{"formula": "C11b NbSi2", "sg": "I4/mmm", "case": "+0.5% biaxial strain in the (001) plane", "xc": "PET-OMat-S (machine-learned potential)", "mean atomic volume [Å³/atom]": 15.0, "measured": "unstrained NbSi2 (P6222): volume = 14.60 Å³/atom (diffraction)"}
{"formula": "MgZnO2", "sg": "Pmc21", "case": "+2% uniaxial strain along [100]", "xc": "r2SCAN+D3(BJ)", "E_strain [meV atom⁻¹]": 1.801, "applied uniaxial stress (σ > 0 for tension) [GPa]": 2.422}
{"formula": "trigonal Al₄ScBN₆", "sg": "#156", "case": "on the lattice of YAl4BN6", "xc": "DFT (PBE)", "theoretical smallest valence-to-conduction band gap at the same k-point [eV]": 3.021}
{"formula": "rhombohedral dicopper oxide", "sg": "#166", "xc": "DFT (PBEsol)", "remark": "doubtful", "static dielectric constant": 5.0, "measured": "Cu2O (Pn-3m): static permittivity = 7.11"}
{"formula": "LaAgOS", "sg": "P3m1", "case": "+6.75% shear strain between [1-100] and [0001]", "xc": "GW (G₀W₀@PBE)", "theoretical bandgap energy [eV]": 0.91}
{"formula": "CuAu-ordered InGaSb2", "sg": "P-4m2", "case": "+2% uniaxial strain along [110]", "xc": "DFT (PBE)", "remark": "without LO-TO splitting", "highest phonon wavenumber at q = 0 (without LO–TO splitting) [cm^-1]": 191}
{"formula": "cubic lead titanium oxide", "xc": "DFT (PBEsol)", "hole effective mass (harmonic mean over directions) [m_0]": 0.415}
{"formula": "hexagonal Pt₁₀CaSr", "sg": "#191", "xc": "AM05", "average DOS within approximately ±0.4 eV of the Fermi level [states/eV per atom]": 0.722}
{"formula": "monoclinic Mo₄SSeTe₆", "sg": "#6", "xc": "MACE-MPA-0+D3(BJ) (machine-learned potential)", "Hill shear modulus [GPa]": 23.32, "Young's modulus (Voigt–Reuss–Hill average) [GPa]": 59.51, "Hill-averaged Poisson ratio": 0.276}
{"formula": "monoclinic Sc₂GeSiO₇", "sg": "#8", "xc": "DFT (PBE)", "mean bond length between the Sc site and its 6 nearest neighbours [Å]": 2.141}
{"formula": "SnSiO4", "sg": "Pmmm", "case": "at 20 GPa", "xc": "PBE+D3(BJ)", "CBM effective mass [m_0]": 0.29}
{"formula": "orthorhombic CoWB", "sg": "#62", "xc": "DFT (PBE)", "lattice constant a [Å]": 5.731, "lattice parameter b [Å]": 3.253, "cell parameter along the c axis [Å]": 6.619, "measured": "a = 5.745, b = 3.203, c = 6.652 Å (diffraction, on the paper's own axes)"}
{"formula": "fcc titanium", "case": "+3% biaxial strain in the (110) plane", "xc": "DFT-LDA", "average DOS within approximately ±0.2 eV of the Fermi level [states/eV per atom]": 1.833, "average vF [10⁵ m/s]": 3.234}
{"formula": "tetragonal WSnO₅", "sg": "#107", "case": "at 2 GPa", "xc": "MACE-MPA-0 (machine-learned potential)", "mean atomic volume [Å³/atom]": 19.0}
{"formula": "monoclinic GaAlNP", "sg": "#6", "case": "+0.75% shear strain between [001] and [100]", "xc": "DFT (PBE)", "softest optical mode frequency at q = 0 (negative if unstable) [cm^-1]": 59.53}
{"formula": "cubic SrF2", "sg": "Fm-3m", "case": "-0.8% biaxial strain in the (110) plane", "xc": "HSE06@PBE", "theoretical bandgap energy [eV]": 9.13}
{"formula": "trigonal Re₂VKO₈", "sg": "#164", "xc": "PBE+U", "maximum spin magnetic moment on a single atom [Bohr magnetons]": 2.420}
{"formula": "orthorhombic AlGa₂P₃", "sg": "#21", "xc": "optB88-vdW", "theoretical bandgap energy [eV]": 1.63}
{"formula": "Au4In7Sb", "sg": "Amm2", "case": "at 3 GPa", "xc": "DFT (PBEsol)", "average DOS within approximately ±0.4 eV of the Fermi level [states/eV per atom]": 0.314}
{"formula": "monoclinic Ti₃Hf₂N₅", "sg": "#12", "case": "+2.25% uniaxial strain along [001]", "xc": "DFT (PBEsol)", "average DOS within approximately ±0.2 eV of the Fermi level [states/eV per atom]": 0.393}
{"formula": "trigonal ZrHf₂Se₄Te₂", "sg": "#156", "xc": "rev-vdW-DF2", "average DOS within approximately ±0.2 eV of the Fermi level [states/eV per atom]": 0.221}
{"formula": "PtPI", "case": "2D slab, +1% biaxial strain in its plane", "xc": "DFT (PBEsol)", "E_strain [meV atom⁻¹]": 1.817, "average in-plane stress (tensile positive) [N/m]": 0.772}
{"formula": "tetragonal diplatinum silicide", "xc": "RPBE", "mean atomic volume [Å³/atom]": 16.1, "measured": "volume = 15.49 Å³/atom (diffraction)"}
{"formula": "orthorhombic GaAlNBi", "sg": "#25", "xc": "AM05", "average DOS within approximately ±0.2 eV of the Fermi level [states/eV per atom]": 0.346, "average vF [10⁵ m/s]": 7.323}
{"formula": "hexagonal Ti₂TaC₂Si", "sg": "#187", "xc": "DFT-LDA", "heat of formation [eV/atom]": -0.84}
{"formula": "monoclinic Al₄P₂AsSb", "sg": "#8", "xc": "MACE-MPA-0 (machine-learned potential)", "Hill shear modulus [GPa]": 34.06, "Young's modulus (Voigt–Reuss–Hill average) [GPa]": 89.46}
{"formula": "orthorhombic FeZnRbF₆", "sg": "#74", "xc": "PBE+U", "heat of formation [eV/atom]": -2.78}
{"formula": "calcite-type indium orthoborate", "xc": "mBJ", "theoretical smallest valence-to-conduction band gap at the same k-point [eV]": 5.053}
{"formula": "monoclinic GaInO₃", "sg": "#12", "case": "at 4 GPa", "xc": "r2SCAN meta-GGA", "mean atomic volume [Å³/atom]": 11.2, "measured": "GaInO3 (P63/mmc) at ambient pressure: volume = 11.42 Å³/atom (diffraction)"}
{"formula": "tetragonal AuInO", "sg": "#123", "xc": "SevenNet-l3i5 (machine-learned potential)", "heat of formation [eV/atom]": -0.01}
{"formula": "orthorhombic RuTiPb₂O₆", "sg": "#25", "case": "+1.6% biaxial strain in the (001) plane", "xc": "MACE-MPA-0 (machine-learned potential)", "E_strain [meV atom⁻¹]": 3.662, "half-trace of the in-plane stress tensor (compression negative) [GPa]": 2.801}
{"formula": "tetragonal Hf₂Sr₂O₅Te", "sg": "#97", "case": "at 4 GPa", "xc": "HSE06@PBE", "theoretical bandgap energy [eV]": 2.89}